compound	symmetry	case	method	remark	result	experimental value
tetragonal InTe	I4/mcm	-0.75% [110] uniaxial strain	PBE	without LO-TO splitting	top optical phonon 177 cm⁻¹	-
trigonal Se	P3221	at 4 GPa	r²SCAN+D3(BJ)	-	volume 23 Å³ per atom	Se (P3121) at ambient pressure: volume = 27.26 Å³/atom (diffraction)
NbCu<sub>5</sub>	R-3c	-	LDA	-	volume 12 Å³ per atom	-
ordered RuGe<sub>0.25</sub>Si<sub>0.75</sub>	P2<sub>1</sub>	-	HSE06	doubtful: the step to a band edge, which was taken from another method's bands, may not hold here	calculated smallest direct gap 0.670 eV	-
ordered GaP<sub>0.75</sub>As<sub>0.25</sub>	P-4m2	ε<sub>biax</sub> = -0.8% in the (001) plane	SevenNet-l3i5 (machine-learned potential)	-	lowest optical phonon at the zone centre (negative if imaginary) 74.21 cm⁻¹	-
ordered Sn<sub>0.125</sub>Si<sub>0.375</sub>Ge<sub>0.5</sub>	I2<sub>1</sub>2<sub>1</sub>2<sub>1</sub>	-	PBEsol	-	volume 23 Å³ per atom	-
TiHf<sub>2</sub>NbO<sub>8</sub>	P2	+1.5% [010] uniaxial strain	PBEsol	-	lattice constant a 5.506 Å; lattice constant b 5.642 Å; lattice constant c 5.716 Å; density 6.646 g/cm³; mean distance to the nearest neighbour 1.997 Å; shortest distance from O to its first shell of neighbours 1.966 Å	-
MnFeAu<sub>2</sub>	Pmmm	cell parameters taken from MnFePt<sub>2</sub>	PBEsol	-	density of states within about 0.4 eV of the Fermi level 1.073 states/eV per atom; largest spin moment on one atom 3.467 μB	-
zinc-blende GaAs	F-43m	-1% biaxial strain in the (110) plane	GW (G0W0 from PBE)	-	calculated band gap 1.4 eV	unstrained GaAs (zincblende, F-43m): band gap = 1.42 eV (300 K, spectroscopic ellipsometry)
simple cubic Bi	-	-	LDA	-	volume 33 Å³ per atom	Bi (R-3m): volume = 35.07 Å³/atom (78 K, diffraction)
LiAgCS<sub>3</sub>	Cc	-	PBEsol	-	mean distance from the S site to its first shell of neighbours 1.715 Å	-
AlGaP2	Pmm2	-	PBE0	doubtful: it includes the strain energy of another functional's geometry	energy relative to the P-4m2 order with 22% unlike pairs 0.816 meV/atom	-